## monoclinic barium carbonate in P2₁/m, #11, point defect V_O⁰ (site 1 of 2), 40-atom cell
HSE results
theoretical max. energy gap near E_F: 4.407 eV
theoretical energy gap between occupied and unoccupied states: 4.407 eV

## tetragonal Gd1 K1 Na1 O5 Ta1 in P4/nmm, #129, point defect S_O (4-fold site), 1 in 20
HSE results
theoretical max. energy gap near E_F: 4.456 eV
theoretical energy gap between occupied and unoccupied states: 4.456 eV
total magnetization of the cell: 28 μ_B
maximum site-projected spin moment: 6.945 μ_B

## LiTaCoGa in F-43m, Nb substituting for Ta, 1 in 8
HSE12 results
theoretical max. energy gap near E_F: 1.763 eV
theoretical energy gap between occupied and unoccupied states: 1.763 eV

## 2H-tin disulfide
HSE results
theoretical max. energy gap near E_F: 2.342 eV
theoretical energy gap between occupied and unoccupied states: 2.342 eV
measured: band gap 2.3 eV (hexagonal)

## trigonal Be3 Cd1 Te6 Zn2 in P3m1, #156
r²SCAN results
theoretical max. energy gap near E_F: 1.683 eV
theoretical energy gap between occupied and unoccupied states: 1.683 eV

## rhombohedral Ba2 Bi1 O6 Ta1 in R3̄, #148, point defect Pb_Bi, 1 in 4
HSE results
remark: doubtful: a missing or small moment may come from starting with too little spin, or none
theoretical max. energy gap near E_F: 2.136 eV
theoretical energy gap between occupied and unoccupied states: 0.000 eV
total magnetization of the cell: 0.000 μ_B
maximum site-projected spin moment: 0.000 μ_B
measured: Ba2 Bi1 O6 Ta1 (R-3): band gap 3.2 eV (film, 40 nm, optical absorption)

## orthorhombic Bi1 Cu1 F2 S1 in Cmcm, #63
DD-r2SCANH+SOC results
theoretical max. energy gap near E_F: 2.801 eV
theoretical energy gap between occupied and unoccupied states: 2.801 eV

## chalcostibite CuSbS2 in Pnma, Pd substituting for Sb, 1 in 8
HSE results
theoretical max. energy gap near E_F: 0.544 eV
theoretical energy gap between occupied and unoccupied states: 0.000 eV
measured: undoped CuSbS2 (Pnma): band gap 1.5 eV (approximate)

## sinoite (disilicon dinitride oxide), point defect Ru_Si, 6.25% Ru
sX-LDA results
theoretical max. energy gap near E_F: 2.755 eV
theoretical energy gap between occupied and unoccupied states: 2.755 eV

## Hf3PtS4Se4 in Cm
B3LYP results
theoretical max. energy gap near E_F: 1.720 eV
theoretical energy gap between occupied and unoccupied states: 1.720 eV

## NaBH3 in P-1
HSEsol results
theoretical max. energy gap near E_F: 5.796 eV
theoretical energy gap between occupied and unoccupied states: 5.796 eV

## LN-type zinc metastannate
evGW@r2SCAN results
theoretical max. energy gap near E_F: 3.601 eV
theoretical energy gap between occupied and unoccupied states: 3.601 eV
measured: band gap 3.4 eV

## orthorhombic Ba1 Ca1 Mn1 Te3 in Cmcm, #63, point defect Ca_Ba⁰, 36-atom cell
HSE results
remark: not the ground state
theoretical max. energy gap near E_F: 1.673 eV
theoretical energy gap between occupied and unoccupied states: 1.673 eV
total magnetization of the cell: 30 μ_B
maximum site-projected spin moment: 4.588 μ_B

## Mg2AgAlS4 in I-42m, Fe substituting for Mg, 1 in 16
r2SCAN+rVV10 results
remark: doubtful
theoretical max. energy gap near E_F: 0.935 eV

## rhombohedral ordered Mg₀.₅Hg₀.₅S in R3̄m, #166, point defect V_Mg⁰, 28-atom cell
LDA results
theoretical max. energy gap near E_F: 1.322 eV
theoretical energy gap between occupied and unoccupied states: 0.000 eV

## trigonal Bi4 Ge1 S1 Te6 in P3̄m1, #164
r²SCAN results
theoretical max. energy gap near E_F: 0.604 eV
theoretical energy gap between occupied and unoccupied states: 0.604 eV